Task: estimate the Meep, on r2SCAN+U result for trigonal PtFe₂NaO₄ (P3̄m1).
Answer: extinction ratio of the wire-grid polariser at a wavelength of 365 nm 15.7 dB and 365 nm transmittance as a wire-grid polarizer 69 %

Task: estimate the HSE result for rhombohedral ScBiSe₃ (R3m).
Answer: computed minimum direct band gap 1.51 eV

Q: What does r²SCAN give for the (0001) surface of BiMg2GaO6 (R3)?
A: The surface energy is 1.28 J m⁻².

Q: What does r²SCAN give for orthorhombic InLiS₂?
A: The modulus of rigidity is 18 GPa and the elastic modulus is 46 GPa.

Task: estimate the GGA-PBEsol result for MgCu2 (Fd-3m).
Answer: volume per atom 13.9 Å³/atom
In the lab, it shows a volume of 14.42 Å³/atom (diffraction).

Q: What does isotropic Eliashberg theory in r2SCAN give for cubic AlBe₄Ru (F4̄3m)?
A: The isotropic Eliashberg T_c (r2SCAN) is 0.6 K.

Task: estimate the GGA-PBEsol result for InGaPb2 (P4/nmm).
Answer: volume per atom 26.6 Å³/atom

Q: What does HSE give for rhombohedral SnCaSe₂ (R3̄m)?
A: The enthalpy of formation is -1.26 eV atom⁻¹.

Task: estimate the r²SCAN result for hexagonal LaSi₂ (P6/mmm).
Answer: bulk resistivity at room temperature 31.6 uOhm cm
Experiment gives LaSi2 (I41/amd) a resistivity of 274 μΩ cm (298 K).

Task: estimate the r2SCAN+D4 result for hexagonal HgO.
Answer: enthalpy of formation -0.43 eV atom⁻¹
Experimentally, it has a formation enthalpy of -89.54 kJ/mol (red hexagonal).

Task: estimate the r2SCAN+rVV10 result for orthorhombic SrSbO₂I (Cmcm).
Answer: total magnetic moment per atom 0.00 μB/atom

Q: What does r²SCAN give for monoclinic CoCrV₃B₄(001) (Cm) (NSP calculation)?
A: The surface energy is 3.86 J m⁻².